Computed values

MgZnSSe in No. 156, (11-20) slab, 4.0 Å thick film | PBEsol | calculated direct band gap 2.987 eV
RbKLa2Te4 (rubidium potassium lanthanum telluride) in No. 12, (010) slab, 4.7 Å thick film | vdW-DF-cx | calculated direct band gap 2.390 eV
Mg2AsI in No. 156, (11-20) slab, 4.1 Å thick film | HSE06@PBE | calculated direct band gap 2.658 eV
β-Ge3N4 in No. 176, (0001) slab, 6.2 Å thick film | PBEsol | calculated direct band gap 1.158 eV
CsRbTiF6 (cesium rubidium titanium fluoride) in No. 156, (11-20) slab, 6.0 Å thick film | HSE06 | calculated direct band gap 7.167 eV
PbCdSe2 (lead cadmium selenide) in No. 31 | PBE | calculated direct band gap 0.957 eV
Na4H3F in P4/mmm, (110) surface, 9.5 Å film | HSE06@PBE | calculated direct band gap 4.318 eV
anhydrite II (CaSO4), (100) slab, 3.5 Å thick film | HSE06@PBE | calculated direct band gap 6.827 eV
SnGeO4 in No. 88 | MS2 | calculated direct band gap 1.679 eV
wurtzite MgTe in No. 186, (10-10) slab, 16.0 Å thick film | r2SCAN+D4 | calculated direct band gap 2.977 eV [experiment: bulk MgTe (β, wurtzite, P63mc): band gap 3.49 eV (direct)]
γ-GaSe in R3m | r2SCAN+rVV10 | calculated direct band gap 1.204 eV [experiment: band gap 2.0 eV]
wurtzite AlP, (11-20) slab, 3.9 Å thick film | HSE06 | calculated direct band gap 3.189 eV [experiment: bulk AlP (F-43m): smallest direct gap 3.6 eV (298 K, at zone centre)]
GeSi3 in No. 160, (11-20) slab, d_slab = 9.7 Å, hydrogen termination | HSE06@PBE | calculated direct band gap 1.652 eV
Bi2Te3 (bismuth telluride) in No. 166, 2D form, layer count 3 | HSE06@PBE | calculated direct band gap 0.722 eV [experiment: bulk Bi2Te3 (R-3m): smallest direct gap 0.18 eV]
ε-FeSi in No. 198 | HSE06 | calculated direct band gap 1.529 eV [experiment: smallest direct gap 0.07 eV (cubic FeSi (B20), single crystal, 7 K, spectroscopic ellipsometry)]
InAlP2 (indium aluminum phosphide) in No. 26, (010) slab, 6.9 Å thick film | HSE06@PBE (remark: doubtful: the step to a band edge, which was taken from another method's bands, may not hold here) | calculated direct band gap 2.614 eV [experiment: Al0.5In0.5P (alloy, F-43m): smallest direct gap 2.69 eV (film, 5 K)]
InGaAlN3 in P21, (001) surface, 14.6 Å film | HSE06@PBE | calculated direct band gap 2.947 eV
4H-SiC, (10-10) slab, d_slab = 5.3 Å, hydrogen termination | PBEsol | calculated direct band gap 3.035 eV [experiment: bulk SiC (cubic, F-43m): smallest direct gap 6.0 eV (300 K)]
SnGeS2 in No. 26, 2D form, layer number N = 1 | LDA | calculated direct band gap 1.521 eV
ZnCl2 in Pna21, (010) surface, 11.7 Å film | HSE06@PBE | calculated direct band gap 5.165 eV
ε-InSe, 2D form, layer count 2 | HSE06@PBE | calculated direct band gap 1.742 eV [experiment: InSe (P-6m2): optical gap 2.84 eV (film, 1 layer, 300 K, photoluminescence)]
BiSbSeTe2 in No. 160, 2D form, layer number N = 1 | HSE06 | calculated direct band gap 1.448 eV
Ga5AlP6 (gallium aluminum phosphide) in No. 8 | HSE06@PBE | calculated direct band gap 2.590 eV
InAlO3 (indium aluminum oxide) in No. 9, (010) slab, 9.2 Å thick film | HSE06@PBE | calculated direct band gap 3.688 eV